Q: What does DFT (r2SCAN) give for Sr2Pa2O7 [P21, no. 4]?
A: The formation energy from the elements is -3.6 eV/atom.

Task: estimate the revTPSS result for Y3PdCu [R3, no. 146].
Answer: net spin moment 0.0 μ_B/atom

Task: estimate the DFT-PBEsol result for NbSb2 [C2/m, no. 12].
Answer: bulk modulus K 108 GPa

Task: estimate the RPBE result for Ni2ZrSb [P63/mmc, no. 194] (compare: mixture).
Answer: Eg (RPBE) 0.00 eV

Q: What does r2SCAN+U give for Na3Al2V3O12 [Ia-3d]?
A: The bulk modulus K is 109 GPa.

Task: estimate the r2SCAN+rVV10 result for OsC2O2I2 [Pbca, no. 61].
Answer: signed distance to the hull of all other phases (positive above) 8 meV atom⁻¹

Q: What does DFT (r2SCAN) give for SiC [Pnma, no. 62]?
A: The mean atomic volume is 10 Å3/atom.
In the lab, SiC (R3m) shows a volume of 10.36 Å³/atom (diffraction).

Task: estimate the DFT (r2SCAN) result for NiCoTe4 [P2/m, no. 10].
Answer: ρ 7.62 g/cc, signed distance to the hull of all other phases (positive above) 43 meV atom⁻¹, cohesion energy 3.24 eV/atom and DOS(EF) 0.43 per eV per atom

Q: What does hybrid DFT (HSE06) give for Sr2SeF2 [P-3m1]?
A: The mean atomic volume is 22 Å3/atom.

Task: estimate the DFT (r2SCAN) result for NdAlO3 [Cmcm].
Answer: rigidity modulus 65 GPa and elastic modulus (E) 167 GPa

Q: What does DFT (r2SCAN) give for MnTaW6Se16 [Amm2]?
A: The formation energy from the elements is -0.6 eV/atom.

Q: What does DFT (r2SCAN) give for the (112) surface plane of LaAgAl3 [I4mm, no. 107]?
A: The surface formation energy is 1.1 J/m2.